Computed values

[WC] AlNiTcTi (F-43m), keeping the TiTcPtAl lattice: near-Fermi-level density of states (DOS, window half-width ≈ 0.2 eV) = 0.212 states/eV per atom, average Fermi velocity = 2.585 10⁵ m/s, largest atomic spin magnetic moment = 0.000 μ_B
[r2SCAN] Cd4BeS5 (I-4), biaxially strained by +2.25% in the (001) plane: me* = 0.19 mₑ
[HSE06] Fe5Co (Amm2), uniaxial [100] strain of +2.4%: calculated VBM–CBM gap = 0.00 eV
[PBEsol] FeRb2O4 (Cmcm), opposite spins on successive (001) layers: cell volume per atom = 19.5 Å³/atom
[SevenNet-0 (machine-learned potential)] Ag2HgSiSe4 (Pmn21): cell volume per atom = 26.9 Å³/atom
[PBEsol] AlIn2NSb2 (F222): near-Fermi-level density of states (DOS, window half-width ≈ 0.2 eV) = 0.450 states/eV per atom
[r2SCAN] Pd2Ni2Ba2Sb3 (I-4m2), keeping the Ba2Pt2Pd2Sb3 lattice: calculated VBM–CBM gap = 0.00 eV
[r2SCAN] Cs2LiYI6 (Fm-3m), -1% uniaxial strain along [110]: me* = 0.98 mₑ
[MVS] VHfSe3Te (Pm), opposite spins on successive (001) layers: near-Fermi-level density of states (DOS, window half-width ≈ 0.4 eV) = 0.539 states/eV per atom, spin polarization ratio near the Fermi energy = 5.99 %, largest atomic spin magnetic moment = 1.494 μ_B
[GFN1-xTB (tight binding)] HgPb5Se3Te3 (P3m1) (remark: without LO-TO splitting): highest-frequency Γ mode without LO–TO splitting = 191 cm^-1
[rSCAN] ZnCd2PbSe4 (Cm) (remark: doubtful: it includes the strain energy of another functional's geometry): E_form = -0.65 eV/atom
[LDA] Ta8Ru3Cu (P4/mmm): near-Fermi-level density of states (DOS, window half-width ≈ 0.4 eV) = 0.778 states/eV per atom
[PET-OMat-S (machine-learned potential)] Zr3TaGa2 (P-3m1): K0 = 117 GPa
[BEEF-vdW] Rh5IrTi2 (I4/mmm): cell volume per atom = 14.4 Å³/atom
[PBEsol] ordered BeSn0.5Ge0.5P0.5As1.5 (P1), 1 GPa: harmonic mean of the directional hole effective masses = 0.196 mₑ
[PBEsol+DMFT] AlCr4Mn (F-43m): maximum long-time d-shell magnetic moment in the paramagnetic phase = 1.753 μ_B, maximum equal-time d-shell moment = 2.654 μ_B, mass enhancement factor = 2.319
[r2SCAN] K2MnS2 (Ibam): length of lattice vector a = 6.864 Å, b lattice parameter = 12.67 Å, length of lattice vector c = 6.273 Å, ρ = 2.402 g/cc, mean nearest-neighbour distance = 2.732 Å, minimum first-shell coordination distance d_min of S = 2.440 Å; vs experiment: a = 6.932, b = 12.636, c = 6.179 Å (diffraction, on the paper's own axes)
[PET-OMat-S (machine-learned potential)] Ni2PtRu6 (P-3m1) (remark: without LO-TO splitting): highest-frequency Γ mode without LO–TO splitting = 241 cm^-1
[LDA] CsHI2 (I4/mcm), uniaxial [100] strain of -1.5%: harmonic mean of the directional hole effective masses = 0.758 mₑ, strain energy = 0.343 meV atom⁻¹, axial stress under uniaxial loading (tensile positive) = -0.189 GPa
[HSE06] Ca2SF2 (P-3m1): K0 = 70 GPa
[r2SCAN] Y2CrPt3Si4 (P-4m2): E_form = -1.05 eV/atom
[HSE12] Pd8Ge (I4/mmm): cell volume per atom = 14.7 Å³/atom
[rVV10] SnHfS2Se2 (Cm): near-Fermi-level density of states (DOS, window half-width ≈ 0.2 eV) = 0.231 states/eV per atom
[PET-OMat-S (machine-learned potential)] AlAu2Pd3 (Cmmm): G_VRH = 35.79 GPa, Young's modulus (Voigt–Reuss–Hill average) = 99.27 GPa, Poisson's ratio (Voigt–Reuss–Hill average) = 0.387, longitudinal wave speed cL in a polycrystal = 3.880 km/s, transverse elastic wave velocity in the polycrystal = 1.668 km/s, Debye characteristic temperature from elastic data = 223.0 K